Computed values

Crystal; Symmetry; System; Functional; Volume [Å³ per atom]; expt.
CrFeSTe; P3m1; -; PBEsol; 16.2; -
TiPtS2Se2; P-3m1, #164; +2% biaxial strain in the (0001) plane; rev-vdW-DF2; 20.7; -
HfFe5Sn2Ge2; Cm, #8; +3% biaxial strain in the (100) plane; PBE; 16.9; -
InAlS3; P63/mmc, #194; -; PET-OMAD-S (machine-learned potential); 20.4; -
Rh; -; -; vdW-DF-C09; 13.6; volume = 13.75 Å³/atom (diffraction)
CrMnSi2; P21, #4; -; PBE; 11.9; -
delafossite AgTaN2; R-3m; -; r2SCAN; 13.5; -
GeSi3C3Sn; Pmm2, #25; -3% uniaxial strain along [100]; PBE; 13.6; -
TiWO5; Amm2, #38; -; CHGNet 0.3.0 (machine-learned potential); 13.4; -
ordered NbW0.5Mo0.5Se4; Pmm2, #25; -1.5% uniaxial strain along [001]; PBE+D3(BJ); 20.2; -
hcp Ag; P63/mmc, #194; +1.5% biaxial strain in the (11-20) plane; EAM (force field); 17.5; unstrained Ag (P63/mmc): volume = 17.81 Å³/atom (diffraction)
CaMn2O3; P21/m, #11; -; PBE+U; 14.5; -
In5PSb4; R3m; -; LDA; 31.8; -
ordered Hg0.5Cd0.5Se0.5Te0.5; R3m, #160; -; PBE+D3; 25.6; -
HfV3O8; C2/m; -; CHGNet 0.3.0 (machine-learned potential); 10.9; -
LiCuHf4S8; F-43m, #216; -; PBE; 20.4; -